First-principles data

Compound  Symmetry  System  Method  Remark  Result  experiment
cubic AsIn  F-43m  -  rev-vdW-DF2  -  longitudinal speed of sound 3.93 km/s; transverse speed of sound 2.14 km/s; Debye temperature 230 K  longitudinal speed of sound 4.28 km/s, transverse speed of sound 2.35 km/s, Debye temperature 249 K (bulk value)
Pr3Ga3Ge2O10S3  P-62c  -  revPBE+D3  4f levels left out  calculated band gap 3.17 eV  -
Heusler Mn2VAl  Fm-3m  -  PET-OMATPES (a learned potential that was trained on r²SCAN), at its own relaxed structure and not DFT's  -  formation energy -0.44 eV/atom  -
EuO3Ti  Pm-3m  -  revPBE+D3  -  bulk modulus 181 GPa  bulk modulus 180.9 GPa (cubic perovskite, powder, 300 K, high-pressure x-ray diffraction)
Heusler InMnNi2  -  -  RPBE  -  lattice constant a 6.129 Å  a = 6.071 Å (L2_1, X-ray diffraction)
Ca2CuO3  Immm  -  r²SCAN0  -  lattice constant a 3.232 Å; lattice constant b 3.747 Å; lattice constant c 12.177 Å  a = 3.259, b = 3.779, c = 12.239 Å (diffraction, on the paper's own axes)
rock-salt EuTe  Fm-3m  on the r2SCAN+rVV10 structure  HSE06  -  calculated band gap 0.75 eV  optical gap 2.0 eV (NaCl structure, 300 K, absorption edge, optical absorption)
strontiofluorite (F2Sr)  -  -  revPBE+D3  without LO-TO splitting  highest zone-center phonon 274 cm-1  highest zone-centre phonon 383 cm⁻¹ (fluorite, 300 K)
Be3Al2Si6O18  P6/mcc  -  LDA  -  isotropic shear modulus 74.5 GPa; isotropic Young's modulus 197 GPa; isotropic Poisson's ratio 0.323; elastic constant C11 305 GPa; elastic constant C12 135 GPa; elastic constant C13 128 GPa  shear modulus 79.2 GPa (beryl, 298 K, Voigt-Reuss-Hill average), Poisson's ratio 0.309 (beryl, single crystal, 298 K, sample of density 2.698 g/cm3, Hill average from single-crystal elastic constants, ultrasonic pulse), C11 287.3 GPa (beryl, single crystal, 298 K, sample II), C12 128.9 GPa (hexagonal, single crystal, 298 K), C13 118.5 GPa (hexagonal, single crystal, 298 K)
CaMn2O4  Pbcm  -  AM05  in its own antiferromagnetic order  magnetic moment 0.00 μB/atom  -
L12 PdAu3  Pm-3m  -  r²SCAN  -  lattice constant a 4.075 Å  -
zinc-blende BP  -  structure relaxed at the r²SCAN level  PBE0  -  calculated band gap 2.64 eV  band gap 2.0 eV (300 K)